Benchmark for Pb3(PO4)2 (C2/c)

Formation energy. Calculations give -1.945 eV/atom with HSE06 hybrid DFT, -2.074 eV/atom with r2SCANh and -2.068 eV/atom with r2SCAN meta-GGA. In the lab it is -2594 kJ/mol, or -2.068 eV/atom (formation enthalpy, 298.15 K) and -620.3 kcal/mol, or -2.069 eV/atom (formation enthalpy, single crystal, 298 K).

Volume. Calculations give 15.6 Å³/atom with HSE06 hybrid DFT, 15.25 Å³/atom with r2SCAN meta-GGA and 15.24 Å³/atom with r2SCANh. Measurements give 13.94 Å³/atom (298 K, diffraction).

Density. Calculations give 6.58 g/cm³ with HSE06 hybrid DFT, 6.59 g/cm³ with r2SCANh and 6.8 g/cm³ with r2SCAN meta-GGA. In the lab it is 7.45 g/cm³.